Computed values

With PBEsol, we obtain for TaNbSb₂O₁₀ [Pm] (-2.4% (001) biaxial strain) a mean atomic volume of 13.2 Å³ per atom. With rVV10, we obtain for WTi3Se5TeS2 [P3m1] (+4.5% shear strain between [1-100] and [0001]) (remark: doubtful: the cell may not be fully relaxed) a strain energy Es of 0.654 meV per atom and a τ_shear of 0.145 GPa. Calculations on Na3Sb [Pmm2] with PBEsol+D3(BJ) yield a calculated bandgap energy of 0.00 eV. In experiments on Na3Sb (α, P63/mmc), the band gap is 1.1 eV. Calculations on MoCoNi [P3m1] with PET-OMat-S (machine-learned potential) (remark: without LO-TO splitting) yield a highest Γ-point phonon frequency of 250 1/cm. With rev-vdW-DF2, we obtain for AlB₃N₄ [Pmm2] (at a pressure of 6 GPa) (remark: doubtful) a directionally averaged hole effective mass (harmonic mean) of 1.121 m_e. With PBE, we obtain for Ga₂AlP₃ [I-4m2] (at a pressure of 8 GPa) a unit cell dimension a of 3.787 angstrom, a cell parameter along the c axis of 16.04 angstrom, a crystal density of 3.745 g cm⁻³, a mean NN distance of 2.316 angstrom, a d_min(Ga–first shell) of 2.317 angstrom and a longest Ga bond length in the first coordination shell of 2.320 angstrom. Calculations on rhombohedral BiFeO3 [R3c] (+2.4% biaxial strain in the (0001) plane) with PBEsol yield a lattice strain Δd/d0 of the (0001) planes of -1.896 %. With r2SCAN, we obtain for Be₃Mn [Pm-3m] a calculated bandgap energy of 0.00 eV. Calculations on Hf₃Ti₂N₅ [Immm] with PW91 (remark: doubtful: it includes the strain energy of another functional's geometry) yield a formation energy of -1.77 eV per atom. With PBE, we obtain for K2TaNbO6 [R3m] (+0.75% biaxial strain in the (0001) plane) a unit cell dimension a of 5.758 angstrom, a cell parameter along the c axis of 13.99 angstrom, a crystal density of 5.558 g cm⁻³, a mean NN distance of 2.096 angstrom, a d_min(O–first shell) of 1.920 angstrom and a longest O bond length in the first coordination shell of 2.147 angstrom. With r2SCAN, we obtain for an atomically thin sheet of Hf₃Zr₂S₁₀ (uniaxially strained by +1.5% along a shortest lattice vector) (remark: doubtful) an electron band mass of 0.57 m_e. With HSE06, we obtain for Cs₂NaCoF₆ [Fm-3m] (-1.5% strain applied along the [111] axis) a max. atomic spin moment ms of 3.287 μ_B. Calculations on AlB2N3 [Cmc21] (+2.4% shear strain between [010] and [001]) with PBE yield a strain energy Es of 3.175 meV per atom and a τ_shear of 5.765 GPa. Calculations on aluminum (Al) [Fm-3m] with RPBE yield a near-Fermi-level density of states (DOS, window half-width ≈ 0.2 eV) of 0.384 states/eV per atom, an average electron speed at the Fermi level of 14.94 10⁵ m/s, a shear modulus (VRH average) of 36.59 GPa, a Young's modulus (Voigt–Reuss–Hill average) of 95.95 GPa, a C11 of 127.6 GPa and a C12 of 63.27 GPa. Experiment gives it a shear modulus of 26.2 GPa (high purity, annealed), a Young's modulus of 70 GPa (bulk), a C11 of 108 GPa (fcc, single crystal, 298 K) and a C12 of 61.3 GPa (fcc). With PBEsol, we obtain for PtGe₃Se₃Te [P4/mmm] (+2% strain applied along the [110] axis) a strain energy Es of 1.717 meV per atom and a tension-positive uniaxial stress of 1.358 GPa. With PBEsol, we obtain for GeSi7 [Cm] a crystal density of 2.737 g cm⁻³, a mean NN distance of 2.356 angstrom, a unit cell dimension a of 14.37 angstrom, a unit-cell parameter b of 3.850 angstrom, a cell parameter along the c axis of 6.666 angstrom and a conventional unit-cell parameter β of 117.6 °. Calculations on PtCu2 [P-3m1] with PET-OMat-S (machine-learned potential) yield a mean atomic volume of 13.3 Å³ per atom. With PBE, we obtain for MnNiAgGe [F-43m] a total magnetic moment per atom of 1.03 μB/atom. With rev-vdW-DF2, we obtain for W₂MoReTe₈ [Pm] a near-Fermi-level density of states (DOS, window half-width ≈ 0.4 eV) of 0.375 states/eV per atom. With LDA, we obtain for zinc blende indium phosphide [F-43m] a bulk modulus K of 71 GPa. In experiments on it, the bulk modulus is 71 GPa (from measured elastic constants). With LDA, we obtain for Zn₂SnGeO₆ [R3] (+2.4% (0001) biaxial strain) a calculated smallest direct gap of 1.857 eV. With PBEsol, we obtain for PtNi₃ [Pmmm] (+1.6% strain applied along the [010] axis) a longest Ni bond length in the first coordination shell of 2.669 angstrom and a mean ε_trans of -0.547 %. Calculations on Pb2ZrSnO6 [R3m] with r2SCAN (remark: doubtful: it includes the strain energy of another functional's geometry) yield a formation energy of -2.24 eV per atom. Calculations on LiCrAsBr [P3m1] with PBEsol+U yield a total magnetic moment per atom of 0.77 μB/atom.